Computed values

WP₂ (tungsten diphosphide) [I4/mmm, no. 139]
functional: LDA
V/N: 13.2 Å³/atom
experiment: WP2 (Cmc21): volume 14.64 Å³/atom (diffraction)

AuScZn₂ [Fm-3m, no. 225]
functional: PBE
V/N: 16.6 Å³/atom

ordered Ge₀.₅Si₀.₅O₂ [C2, no. 5], uniaxial strain ε = -0.75% along [100]
functional: PET-MAD-S 1.6 (machine-learned potential)
V/N: 15.3 Å³/atom

AgO₄I [I-42m, no. 121], biaxial ε_∥ = -1%, (001) plane
functional: PBE+D3(BJ)
V/N: 16.0 Å³/atom
experiment: unstrained AgO4I (I41/a): volume 14.51 Å³/atom (diffraction)

ordered In₀.₃₇₅Ga₀.₆₂₅P [P3m1, no. 156]
functional: PET-MAD-S 1.6 (machine-learned potential)
V/N: 22.3 Å³/atom

TaMoC2 [R-3m], +3.6% biaxial strain in the (10-10) plane
functional: PET-OMat-S (machine-learned potential)
V/N: 11.3 Å³/atom

ZrTe₂ (zirconium ditelluride) [P-3m1, no. 164], under an applied pressure of 6 GPa
functional: LDA
V/N: 24.8 Å³/atom

Ag₅As [R32, no. 155], biaxial ε_∥ = -0.8%, (0001) plane
functional: PBEsol
V/N: 16.8 Å³/atom

Zr2W3Ti3Si8 [Pmm2], +1.5% uniaxial strain along [001]
functional: PBE
V/N: 15.9 Å³/atom

SnSi11 [Cm], +3% biaxial strain in the (001) plane
functional: SevenNet-l3i5 (machine-learned potential)
V/N: 22.2 Å³/atom

2H-gallium antimonide
functional: r2SCAN
V/N: 28.8 Å³/atom

HgMnSTe [P4/mmm], at 1.5 GPa
functional: PBE
V/N: 23.4 Å³/atom

NbMoN₂ [P3m1, no. 156]
functional: PBE
V/N: 10.5 Å³/atom

rhombohedral bismuth
functional: SevenNet-l3i5 (machine-learned potential)
V/N: 36.9 Å³/atom
experiment: volume 35.38 Å³/atom (diffraction)

Sr6ZnV2O12 [C2/m]
functional: PBE+U
V/N: 13.9 Å³/atom

Nb₂CN [R-3m, no. 166]
functional: PET-MAD-S 1.6 (machine-learned potential)
V/N: 11.2 Å³/atom

CaMgCd₂Cl₈ [P2/m, no. 10]
functional: PBE+D3(BJ)
V/N: 24.9 Å³/atom

ordered ZnSn₀.₅Ge₀.₅O₃ [R3, no. 146], uniaxial strain ε = +1% along [0001]
functional: rigid-ion Morse (force field)
V/N: 10.5 Å³/atom

MgTeO₄ [Cmcm, no. 63]
functional: MACE-MPA-0 (machine-learned potential)
V/N: 13.8 Å³/atom

TaSiC₂ [P3m1, no. 156]
functional: PET-OMat-S (machine-learned potential)
V/N: 12.4 Å³/atom

purple plague (AuAl2) [Fm-3m], at 3 GPa
functional: PBE
V/N: 18.1 Å³/atom
experiment: AuAl2 (Fm-3m) at ambient pressure: volume 18.00 Å³/atom (diffraction)

Nb3MoS8 [Pmm2], -1% uniaxial strain along [001]
functional: rev-vdW-DF2
V/N: 18.9 Å³/atom

TaTi₂VSi₄ [Pmm2, no. 25]
functional: PBEsol
V/N: 14.2 Å³/atom

Ga₂B₃N₃P₂ [Cm, no. 8]
functional: PET-OMat-S (machine-learned potential)
V/N: 10.5 Å³/atom